- monoclinic ordered Hf$_{0.5}$Zr$_{0.5}$O$_2$ (space group No. 4): PBE shortest distance from Hf to its first shell of neighbours 2.045 Å, longest distance from Hf to its first shell of neighbours 2.264 Å
- orthorhombic copper cobalt gold phosphide Cu$_2$CoAuP$_2$ (space group No. 31): PET-OMat-S (machine-learned potential) formation energy -0.06 eV/atom
- fluorite RuO$_2$: PBEsol formation energy -0.94 eV/atom [observed: RuO2 (P42/mnm): formation enthalpy -313.5 kJ/mol (298.15 K, solid-electrolyte emf with measured heat capacities)]
- rhombohedral indium oxide In$_2$O$_3$ (space group No. 148): PBEsol elastic constant C33 164.1 GPa, elastic constant C44 46.66 GPa, Poisson's ratio (Hill average) 0.301, longitudinal speed of sound in a polycrystal 5.549 km/s, transverse speed of sound in a polycrystal 2.958 km/s, elastic Debye temperature 413.4 K